Calculated properties

Crystal; Symmetry; System; Method; Remark; Result; observed
Bi2SbTe4; Imma; -; MS-PBEl; doubtful: it includes the strain energy of another functional's geometry; formation energy per atom -0.13 eV/atom; -
Na2SeO4; Cmcm; -1.5% [010] uniaxial strain; HSE06@PBE; -; calculated smallest direct gap 5.694 eV; -
Mn3Cu3Se8; R-3m; 120° spin configuration; DFT-PBEsol; -; nearest-neighbor distance averaged over all atoms 2.374 Å; -
InAl5P2As4; P3m1; biaxial ε_∥ = -1.5%, (0001) plane; DFT-HSE06; -; "lowest photon energy hν with α ≥ 10 μm⁻¹ 3.425 eV; power reflection coefficient at 589 nm 25.27 %; n at 589 nm 3.022; optical constant k at λ = 589 nm 0.006; n at 193 nm 1.985; optical constant k at λ = 193 nm 2.848"; -
1T-MnTe2; -; -; r2SCAN+rVV10; without LO-TO splitting; highest phonon wavenumber at q = 0 (without LO–TO splitting) 229 cm-1; MnTe2 (Pa-3): highest zone-centre phonon 183 cm⁻¹ (single crystal, polarised Raman scattering)
Ni2AuCuSn4; P-3m1; -; DFT-HSE06; -; volume per atom 18.6 Å³/atom; -
Mo2ReS4Se2; P3m1; -; DFT-PBEsol; -; density of states within about 0.2 eV of the Fermi energy 0.284 states/eV per atom; -
HMnOI; Pmc21; biaxial ε_∥ = -2%, (010) plane; PBEsol+DMFT; -; calculated electronic band gap 2.85 eV; -
Zn4AtI7; Cm; -; rVV10; doubtful; conduction-band effective mass 0.36 m₀; -
ScAl2Ga6; P6/mmm; -; DFT (LDA); -; volume per atom 16.8 Å³/atom; -
TaCoS5; Cmcm; -; rVV10; without LO-TO splitting; highest phonon wavenumber at q = 0 (without LO–TO splitting) 353 cm-1; -
In6S7; P21/m; -1.5% biaxial strain in the (010) plane; DFT-r2SCAN; -; "longest In bond length in the first coordination shell 3.064 Å; perpendicular strain ε_⊥ along the (010) normal 0.993 %"; -